Computed values

Co1 Ge1 Mn2 in F-43m, no. 216
functional: DFT (LDA)
remark: doubtful
density of states within about 0.2 eV of the Fermi energy: 1.033 states/eV per atom
Fermi-surface average of vF: 1.143 10⁵ m/s
spin polarization ratio near the Fermi energy: 76.14 %
maximum site-projected spin moment: 2.919 μ_B

S1 Se3 Sn1 Zr1 in Cm, no. 8
functional: PET-MAD-S 1.6+D3(BJ) (machine-learned potential)
max. Γ phonon freq. (computed cell): 301.1 cm⁻¹

Ti3 W2 in R-3m, no. 166
functional: hybrid DFT (HSE06)
computed band gap: 0.00 eV

AlB2-type lutetium diboride
functional: DFT (r2SCAN)
cell volume per atom: 11.1 Å^3/atom
lab value: volume = 11.26 Å³/atom (diffraction)

Ba2 Pd1 Rh1 in R3m, no. 160, under uniaxial strain of +0.75% in the [1-100] direction
functional: DFT-PBEsol
density of states within about 0.2 eV of the Fermi energy: 0.691 states/eV per atom
Fermi-surface average of vF: 2.599 10⁵ m/s
E_strained − E_unstrained: 0.306 meV/atom
uniaxial stress (+ tensile, − compressive): 0.347 GPa

Fe1 In2 in Fmmm, no. 69
functional: SevenNet-l3i5 (machine-learned potential)
remark: not the ground state
cell volume per atom: 19.6 Å^3/atom

tellurium dioxide in Fdd2, no. 43, under uniaxial strain of +2% in the [010] direction
functional: HSEsol
computed minimum direct energy gap: 5.072 eV
lab value: unstrained TeO2 (alpha-TeO2 (paratellurite), P41212): smallest direct gap = 3.79 eV (powder, diffuse reflectance spectroscopy)

In2 N4 Sc1 Y1 in C2/m, no. 12
functional: MS0
remark: doubtful
harmonic mean of the directional hole effective masses: 0.428 m0

Rh1 Ti1 in P2/m, no. 10
functional: PET-OMat-S (machine-learned potential)
remark: without LO-TO splitting
highest Γ-point phonon frequency: 260 cm⁻¹

Hf1 N6 Ta5 in P-6m2, no. 187
functional: optB86b-vdW
density of states within about 0.4 eV of the Fermi energy: 0.211 states/eV per atom

CaMgS2 in P4/mmm, +1.2% biaxial strain in the (001) plane
functional: hybrid DFT (HSE06)
computed minimum direct energy gap: 3.155 eV
E_strained − E_unstrained: 2.601 meV/atom
mean in-plane stress (negative in compression): 1.742 GPa

Bi1 Br1 Ca2 in R-3m, no. 166, under uniaxial strain of +2% in the [0001] direction
functional: DFT-PBEsol
lowest zone-center optical phonon frequency (negative if imaginary): 40.29 cm⁻¹

Mo1 Ta7 in Cmmm, no. 65
functional: DFT (r2SCAN)
cell length a: 6.581 angstrom
b: 13.15 angstrom
unit-cell parameter c: 3.273 angstrom
volumetric mass density: 15.98 g/cm3
avg. NN distance rNN: 2.816 angstrom
minimum first-shell distance around Mo: 2.791 angstrom

TaNbPt10 in C2/m
functional: DFT (r2SCAN)
volumetric mass density: 19.79 g/cm3
avg. NN distance rNN: 2.738 angstrom
cell length a: 7.878 angstrom
b: 8.019 angstrom
unit-cell parameter c: 6.228 angstrom
conventional-cell β: 108.4 degrees

Al1 C4 Ta1 Ti6 in P-6m2, no. 187
functional: PET-MAD-S 1.6 (machine-learned potential)
remark: without LO-TO splitting
highest Γ-point phonon frequency: 632 cm⁻¹

silver selenide in Cmcm, no. 63, using the Ag2S cell parameters
functional: DFT (LDA)
computed minimum direct energy gap: 0.694 eV
lab value: unstrained Ag2Se (P212121): band gap = 0.07 eV (approximate)